formula	space group	system	theory	remark	result	experiment
C₂H₅Cl	P2₁/c, no. 14	P = 2 GPa	r²SCAN+D3(BJ)	without LO-TO splitting	highest zone-center phonon 3193 cm-1	-
B3 BeS	-	-	mBJ	-	electron effective mass 0.40 m_e	-
C₅₂H₃₂N₆	P1̄, no. 2	P = 1 GPa	vdW-DF3-opt1	-	theoretical band gap 1.30 eV	-
Nb₇Ru	Im3̄m, no. 229	uniaxial [001] strain of +4.5%	r²SCAN+SOC	-	density of states within about 0.2 eV of the Fermi level 1.023 states/eV per atom; energy relative to the unstrained cell 21.39 meV/atom; uniaxial stress, positive in tension 9.111 GPa	-
NiO₂F	C222₁, no. 20	-	DFT (r2SCAN)	-	lowest optical phonon at the zone centre (negative if imaginary) 147.3 cm⁻¹	-
A15 V₃Pt	-	-	DFT (LDA)	-	density of states within about 0.2 eV of the Fermi level 1.473 states/eV per atom	-
rock salt TaC	Fm3̄m, no. 225	+1.6% biaxial strain in (001), no Poisson relaxation	DFT-PBEsol	-	theoretical band gap 0.00 eV	-
YRh2Zn3	P6/mmm	-	r²SCAN+rVV10	-	formation energy -0.58 eV/atom	-
C8H2Cl4O4	C2/m	at 4.5 GPa	HSE06+D3	-	theoretical band gap 4.29 eV	-
Sc₆MnGeN	F4̄3m, no. 216	-	hybrid DFT (HSE06)	-	density of states within about 0.2 eV of the Fermi level 0.598 states/eV per atom; spin polarisation near the Fermi level -72.79 %; largest spin moment on one atom 4.268 μB	-
Cu₃AsS₃Se	Ama2, no. 40	-	DFT-PBEsol	-	density of states within about 0.4 eV of the Fermi level 0.325 states/eV per atom; energy relative to the Cm order 2.853 meV/atom	-
MnAs₂O₆	P3̄1m, no. 162	parallel magnetic moments	DFT-PBEsol	-	magnetic moment 0.56 μB/atom	-
C15 NbCo₂	Fd3̄m, no. 227	uniaxial [111] strain of -2.4%	DFT (r2SCAN)	-	lattice constant a 6.647 Å; density 9.541 g/cm³; mean distance to the nearest neighbour 2.454 Å; shortest distance from Co to its first shell of neighbours 2.326 Å; longest distance from Co to its first shell of neighbours 2.374 Å; mean transverse strain 0.654 %	unstrained NbCo2 (C15, Fd-3m): a = 6.773 Å (298 K)
InSc₂Ni	P4/mmm, no. 123	-	hybrid DFT (HSE06)	-	density of states within about 0.2 eV of the Fermi level 0.272 states/eV per atom; mean Fermi velocity 8.828 10⁵ m/s	-
Ta₂RuSi₂	P4/mbm, no. 127	-	TM	-	formation energy -0.68 eV/atom	-
C₁₄H₁₀Cl₄FeO₂S₇	P1̄, no. 2	P = 4 GPa	rVV10	doubtful: the cell isn't fully relaxed; without LO-TO splitting	highest zone-center phonon 3151 cm-1	-
Li₂RuBr₆	R3̄, no. 148	-	PBEsol+SOC	-	largest spin moment on one atom 1.293 μB; largest orbital moment on one atom, in size 0.245 μB	-
MgPd4O8	R-3m	+1.2% shear strain between [11-20] and [1-100]	MS-PBEl	-	theoretical band gap 0.00 eV	-
α-Sn	Fd-3m	-	HSE12s	-	density of states within about 0.2 eV of the Fermi level 0.010 states/eV per atom	-
MoCo₄Pt	F4̄3m, no. 216	-	DFT (r2SCAN)	doubtful	volume 12.3 Å³/atom	-
Fe8Al3	R-3m	no spin	OFR2	-	density of states within about 0.4 eV of the Fermi level 1.890 states/eV per atom; energy relative to the ferromagnetic start 461.9 meV per Fe atom	-
Tm₂PdPtBi₂	P4̄m2, no. 115	-	DFT-PBEsol	-	theoretical band gap 0.00 eV	-
Ca₂YS₃	P3̄m1, no. 164	-	DFT-PBEsol	-	formation energy -2.20 eV/atom	-
Sc₄BSb₂	I4/mmm, no. 139	biaxially strained by -3% in the (100) plane	N12	-	density of states within about 0.2 eV of the Fermi level 0.651 states/eV per atom; energy relative to the unstrained cell 27.46 meV/atom; mean in-plane stress, positive in tension -7.414 GPa	-
Na₂LiCa₆N₃Se₃	C2/m, no. 12	+3% biaxial strain in (100), no Poisson relaxation	DFT-PBEsol	-	energy relative to the unstrained cell 15.40 meV/atom; mean in-plane stress, positive in tension 4.004 GPa	-
Sr3Mg3In2Ga	P-62m	-	PET-OMAD-S (machine-learned potential)	-	volume 28.7 Å³/atom	-
Zr₅Si₂C₃	R3̄m, no. 166	in the Zr₅Ga₂C₃ lattice	DFT-PBEsol	-	elastic constant C44 106.5 GPa; Poisson's ratio (Hill average) 0.206; longitudinal speed of sound in a polycrystal 6.918 km/s; transverse speed of sound in a polycrystal 4.210 km/s; elastic Debye temperature 551.1 K	-
CsPrS2	R-3m	at 1 GPa	HISS	-	magnetic moment 0.50 μB/atom	-
Hf₂Ge	I4/mcm, no. 140	uniaxial [110] strain of +3%	WC	-	volume 19.2 Å³/atom	-
Mg2HfSbO6	R3	-	SevenNet-0 (machine-learned potential)	-	elastic constant C44 65.75 GPa; Poisson's ratio (Hill average) 0.302; longitudinal speed of sound in a polycrystal 6.022 km/s; transverse speed of sound in a polycrystal 3.205 km/s; elastic Debye temperature 465.3 K	-
Pd2In3	P-3m1	-	DFT (r2SCAN)	-	formation energy -0.55 eV/atom	formation enthalpy -276.2 kJ/mol, or -0.5726 eV/atom (powder, 320 K, liquid-tin solution calorimetry)
Ga₄Al₄Sb₅As₃	P3m1, no. 156	-	PET-OMat-S (machine-learned potential)	-	elastic constant C44 25.52 GPa; Poisson's ratio (Hill average) 0.250; Vickers hardness (empirical estimate) 4.605 GPa; longitudinal speed of sound in a polycrystal 4.468 km/s; transverse speed of sound in a polycrystal 2.579 km/s; elastic Debye temperature 282.0 K	-